DFT results

Crystal & Space group & System & Method & Result & measured \\
\hline
Cu$_3$AsS$_4$ & Pmn2$_1$, #31 & - & r2SCAN & net magnetization 0.00 μ_B/atom & - \\
V$_2$Hf$_3$Ge$_3$ & P6$_3$/mcm, #193 & - & r²SCAN with spin-orbit coupling, self-consistent & K (self-consistent r2SCAN+SOC) -3.853 MJ/m³; magnetocrystalline anisotropy energy per magnetic site in r2SCAN with self-consistent spin-orbit coupling -1.622 meV & - \\
tetragonal HgBeTe2 & No. 122 & - & AFQMC on cohesion (with the RPA's size correction) & E$_{coh}$ (AFQMC) 2.542 eV/atom; correlation fraction of the cohesive energy (E$_{coh}$^corr/E$_{coh}$) 47 % & - \\
Mo$_4$Pr$_2$O$_{15}$ & P$\bar{1}$, #2 & - & r2SCAN & atomic volume 15.6 A^3/atom & - \\
Sb$_2$TeI & R$\bar{3}$m, #166 & start: HSE06 & G0W0@HSE06 (with r²SCAN's spin-orbit coupling added) & lowest direct QP gap from one-shot GW on HSE06 with spin-orbit interaction included 0.39 eV; E$_g$^dir − E$_g$ (HSE06+G0W0, with SOC) 0.00 eV & - \\
diuranium trinitride & P$\bar{3}$m1, #164 & - & r2SCAN & compression modulus 201 GPa & - \\
NiMgAs$_2$O$_6$ & P1, #1 & - & r²SCAN+U & E$_f$ -1.73 eV/atom & - \\
Al$_2$Pd$_2$La & P4/nmm, #129 & - & r2SCAN & net magnetization 0.00 μ_B/atom & - \\
corundum-type thallium sesquioxide & - & - & r2SCAN & E$_f$ -0.76 eV/atom & Tl2O3 (Ia-3): formation enthalpy -394.6 kJ/mol (298.15 K) \\
AgHg2AlS4 & I-42m & (101) surface & r2SCAN & surface energy 0.30 J/m^2 & - \\
TiBa$_2$S$_4$ & Pnma, #62 & - & HSE06 & computed E$_g$^dir 2.95 eV & - \\
TaRe & Pm-3m & - & r2SCAN & E$_f$ -0.51 eV/atom & - \\
KBiS2 & R-3m & - & r2SCAN & net magnetization 0.00 μ_B/atom & - \\
KClO2 & Cmcm & - & AFQMC on the volume (with the RPA's size correction and r²SCAN's curve) & V$_{AFQMC}$ 17.68 A^3/atom & volume 18.07 Å³/atom (293 K, diffraction) \\
stannite-type copper magnesium tin sulfide & - & - & HSEsol & computed E$_g$^dir 1.59 eV; bandgap calculated with spin–orbit coupling (SOC) 1.58 eV; mass per unit volume 4.08 g/cm^3; ΔE vs. competing phases 1 meV atom⁻¹ & band gap 1.6 eV \\
wurtzite-stannite MgCu$_2$SiS$_4$ & - & - & HSE06 & computed VBM–CBM gap 3.07 eV & optical gap 3.2 eV (at an unstated temperature, by diffuse reflectance) \\